Calculated properties

## sodium iron fluoride NaFeF$_3$ (Cmcm, orthorhombic), spin-polarized, FM
PBEsol+U results
net magnetic moment μ: 0.80 Bohr magnetons per atom

## SnSi$_7$C$_8$ (P3m1, trigonal)
PET-OMat-S+D3(BJ) (machine-learned potential) results
Hill shear modulus: 159.7 GPa
Hill Young's modulus E$_H$: 379.4 GPa
elastic modulus C$_{11}$: 435.1 GPa
elastic modulus C$_{12}$: 95.70 GPa
elastic modulus C$_{13}$: 63.42 GPa
elastic modulus C$_{33}$: 507.5 GPa

## Cd5SeTe4 (R3m)
AM05 results
computed VBM–CBM gap: 0.41 eV
experiment: Cd5SeTe4 (alloy, F-43m): band gap = 1.43 eV (photoluminescence)

## RhSb3 (Im-3), -1.2% biaxial strain in the (001) plane
LDA results
volumetric mass density: 8.124 g/cm^3
average distance from each atom to its closest neighbor: 2.577 Å
smallest first-neighbour distance of antimony: 2.571 Å
distance from antimony to the furthest atom in its first coordination sphere: 2.948 Å
lattice strain perpendicular to the (001) planes: 0.707 %
experiment: unstrained RhSb3 (Im-3): density = 7.96 g/cm³ (X-ray density)

## zinc-blende GaN
LDA results
mean atomic volume: 11.2 A^3/atom
experiment: GaN (P63mc): volume = 11.52 Å³/atom (diffraction)

## Mg4Sn3SiAs8 (P3m1)
PBE results
remark: without LO-TO splitting
highest Γ-point phonon frequency: 403 cm^-1

## scandium tantalum oxide ScTaO$_4$ (P2$_1$, monoclinic)
PBEsol results
remark: without LO-TO splitting
highest Γ-point phonon frequency: 814 cm^-1

## Pb$_3$F$_5$Br (Cmc2$_1$, orthorhombic), under 4.5 GPa pressure
SCAN results
remark: doubtful
electron effective mass: 0.93 m0

## Ga$_2$Al$_2$P$_3$Sb (Pm, monoclinic)
PBEsol results
remark: without LO-TO splitting
highest Γ-point phonon frequency: 432 cm^-1

## aluminum gallium oxide Al$_3$GaO$_6$ (R32, rhombohedral)
LAK results
remark: doubtful: it includes the strain energy of another functional's geometry
total energy with respect to the R3-ordered phase: 1.377 meV atom⁻¹

## lead silicide Pb$_2$Si (Imm2, orthorhombic), under uniaxial strain of +1.5% in the [100] direction, other dimensions fixed
LAK results
DOS within ~0.2 eV of E$_F$: 0.199 states/eV per atom
strain energy: 1.250 meV atom⁻¹
σ$_{uniaxial}$ (tensile > 0): 0.779 GPa

## Si$_3$H, two-dimensional (2D) nanosheet, ε$_{biax}$ = +2% in plane
HSE06 results
EA: 3.69 eV

## lutetium vanadium cobalt boride LuV$_2$Co$_2$B (Cmm2, orthorhombic)
PBE results
largest local spin magnetic moment μ$_{spin}$: 0.000 μB

## thallium sodium chloride TlNaCl$_2$ (R$\bar{3}$m, rhombohedral)
PET-OMAD-S (machine-learned potential) results
lowest optical-branch frequency at the BZ center (negative for an imaginary mode): 57.37 cm^-1

## Hf$_2$V$_2$CN$_3$ (C2/m, monoclinic), +3% isotropic strain within the (100) plane
PBE results
computed VBM–CBM gap: 0.00 eV

## WPtTe4, sheet
PBE results
average distance from each atom to its closest neighbor: 2.740 Å
separation of the outermost nuclei along the surface normal: 3.896 Å
lattice parameter a: 3.626 Å
lattice constant b: 6.306 Å
average distance from the Pt site to its 6 nearest neighbors: 2.796 Å

## indium aluminum nitride InAlN$_2$ (P3m1, trigonal), -0.5% isotropic strain within the (0001) plane
PBE+D3 results
strain energy: 0.745 meV atom⁻¹
average in-plane stress (tensile positive): -1.586 GPa

## Mg6InSn (P4/mmm)
SevenNet-0 (machine-learned potential) results
Hill shear modulus: 7.00 GPa
Hill Young's modulus E$_H$: 19.79 GPa
elastic modulus C$_{11}$: 51.81 GPa
elastic modulus C$_{12}$: 31.62 GPa
elastic modulus C$_{13}$: 31.44 GPa
elastic modulus C$_{33}$: 52.12 GPa

## HfTa2NbO8 (Imm2), +0.8% biaxial strain in the (100) plane
r2SCAN results
DOS within ~0.4 eV of E$_F$: 0.287 states/eV per atom
strain energy: 2.438 meV atom⁻¹
average in-plane stress (tensile positive): 4.142 GPa

## lutetium bismuth titanium oxide LuBiTi$_2$O$_6$ (P4/mmm, tetragonal), under 4 GPa pressure
PET-OMat-S (machine-learned potential) results
mean atomic volume: 11.8 A^3/atom

## magnesium cadmium mercury sulfide MgCdHgS$_3$ (P3m1, trigonal)
PET-MAD-S 1.6 (machine-learned potential) results
elastic modulus C$_{44}$: 14.10 GPa
ν$_H$: 0.375
longitudinal wave velocity of the polycrystalline aggregate: 4.014 km s⁻¹
shear sound speed (polycrystalline): 1.793 km s⁻¹
Debye temperature derived from elastic moduli: 206.7 K

## barium strontium titanium oxide BaSrTi$_2$O$_6$ (Pm, monoclinic), under uniaxial strain of +2.25% in the [010] direction, other dimensions fixed
PBE results
remark: doubtful: the cells may differ in a second way, such as a distortion that only some of them made, so their differences needn't come from the stated change
electron effective mass: 0.62 m0

## titanium niobium nitride Ti$_4$NbN$_5$ (C2/m, monoclinic)
GFN1-xTB (tight binding) results
Hill shear modulus: 123.2 GPa
Hill Young's modulus E$_H$: 315.4 GPa
ν$_H$: 0.280
longitudinal wave velocity of the polycrystalline aggregate: 7.655 km s⁻¹
shear sound speed (polycrystalline): 4.233 km s⁻¹
Debye temperature derived from elastic moduli: 686.5 K

## In3PAsSb (P3m1)
PBEsol results
mean atomic volume: 29.3 A^3/atom